First-principles data

When CaCd2P2 (P-3m1) is measured, the band gap is 1.58 eV (powder, photoluminescence). HSE06@PBE gives CaCd2P2 (P-3m1) a computed smallest direct gap of 1.501 eV.

Experimentally, CuAlS2 (I-42d) has a band gap of 3.49 eV (300 K, optical). GGA-PBE gives CuAlS₂ (#31) a computed smallest direct gap of 0.396 eV.

HSE predicts that Bi₂O₂Se (#139) has a computed smallest direct gap of 2.005 eV.

Experiment gives ZnS (P63mc) a band gap of 3.91 eV (2H, 2 K, gap at Gamma). HSE06@PBE gives wurtzite ZnS (#186) (started as wurtzite) a computed smallest direct gap of 3.215 eV.

PBE0@PBE gives GaAlSb2 (R3m) (-4.5% uniaxial strain along [11-20]) a computed smallest direct gap of 1.438 eV.

Experimentally, unstrained AlP (F-43m) has a smallest direct gap of 3.62 eV (experimental value from Madelung's handbook). HSE06@PBE predicts that zinc-blende AlP (F-43m) (-1% biaxial strain in the (001) plane) has a computed smallest direct gap of 4.212 eV.

mBJ predicts that CaZrO₃ (#99) has a computed smallest direct gap of 4.900 eV.

AM05 predicts that Hf₂ZrTiO₈ (#25) (+3% uniaxial strain along [100], other dimensions held) has a computed smallest direct gap of 2.296 eV.

GGA-PBEsol predicts that Mg₂Cd₂HgS₅ (#160) (-2.25% uniaxial strain along [0001], other dimensions held) has a computed smallest direct gap of 0.880 eV.

HSE06@PBE predicts that PbZnTe₂ (#115) has a computed smallest direct gap of 1.732 eV.

HSE06@PBE gives SnSi3C4 (P3m1) (+2% biaxial strain in the (0001) plane) a computed smallest direct gap of 3.576 eV.

Experiment gives SrTiO3 (Pm-3m) a smallest direct gap of 3.75 eV (perovskite, ellipsometry). PBE0 predicts that cubic SrTiO₃ (started as Pm-3m) has a computed smallest direct gap of 4.404 eV.

In experiments on unstrained SiO2 (P42/mnm), the optical gap is 8.75 eV (single crystal, 290 K, optical absorption threshold). HSE gives α-quartz SiO₂ (#154) (+1% uniaxial strain along [1-100]) a computed smallest direct gap of 7.785 eV.

Experimentally, FeSi (P213) at ambient pressure has a smallest direct gap of 0.08 eV (single crystal, 4.2 K, infrared reflectivity and THz spectroscopy). GW (G0W0@PBE) predicts that epsilon-FeSi (#198) (at 2 GPa) (remark: doubtful: the step to a band edge, which was taken from another method's bands, may not hold here) has a computed smallest direct gap of 0.207 eV.

r²SCAN predicts that Mg₃Al₂N₄ (#15) (+1.2% uniaxial strain along [100]) has a computed smallest direct gap of 3.453 eV.

GGA-PBEsol gives MgCdS2 (I-42d) a computed smallest direct gap of 2.105 eV.

HSE06@PBE gives HgCd₂S₂Se (#44) a computed smallest direct gap of 1.133 eV.

PBE0@PBE gives SrZrO3 (P4mm) a computed smallest direct gap of 6.324 eV.

HSE06@PBE gives SnSiSe₄ (#5) a computed smallest direct gap of 1.779 eV.

HSE06@PBE predicts that GeSiC₂ (#156) has a computed smallest direct gap of 3.663 eV.

r2SCAN+D3(BJ) predicts that TiSnS4 (Cm) (-2% biaxial strain in the (100) plane) has a computed smallest direct gap of 0.877 eV.

HSE gives Ce₂ZrO₆ (#164) (+0.8% biaxial strain in the (0001) plane) a computed smallest direct gap of 3.298 eV.

GGA-PBE gives SrCaHf₂O₆ (#121) a computed smallest direct gap of 4.246 eV.

HSE06@PBE gives SnPtS₄ (#164) a computed smallest direct gap of 2.054 eV.

HSE06+D3(BJ) predicts that a sheet of Bi2Sb2SeTe5 (+0.75% uniaxial strain along a shortest lattice vector) has a computed smallest direct gap of 1.308 eV.

HSE03 predicts that a two-dimensional structure of SnSe (remark: doubtful: the k-points may have missed a band edge, or a crossing of bands) has a computed smallest direct gap of 1.093 eV.

As measured, In3PAs2 (alloy, F-43m) has a band gap of 0.7 eV (0 K, transmission edge and photoluminescence). HSE predicts that In₃PAs₂ (#156) has a computed smallest direct gap of 0.195 eV.

HSE06@PBE gives InAl₂N₃ (#186) a computed smallest direct gap of 2.444 eV.

In the lab, GaAs (F-43m) shows a band gap of 1.4 eV (cubic, 298 K). HSE gives GaAs a computed smallest direct gap of 1.144 eV.

Experiment gives Mg2Si (Fm-3m) a smallest direct gap of 2.27 eV (antifluorite, E0 transition at k = 0, tentative assignment, electroreflectance). HSEsol predicts that Mg2Si (Fm-3m) has a computed smallest direct gap of 2.548 eV.

Measurements on AlN (F-43m) find a smallest direct gap of 5.93 eV (film, spectroscopic ellipsometry). HSE06+D3(BJ) predicts that 3C-AlN has a computed smallest direct gap of 5.495 eV.

HSE06@PBE predicts that Sr3MgPtO6 (R-3c) (+1.6% uniaxial strain along [1-100]) has a computed smallest direct gap of 4.561 eV.